HfSn2 (P6422): calculated and measured properties

Lattice constant a: calculated: PBEsol 5.451 Å | expt.: 5.487 Å; 5.482 Å (polycrystal, powder X-ray diffraction); 5.47 Å (powder X-ray diffraction)
Lattice constant c: calculated: PBEsol 7.596 Å | expt.: 7.599 Å (powder X-ray diffraction)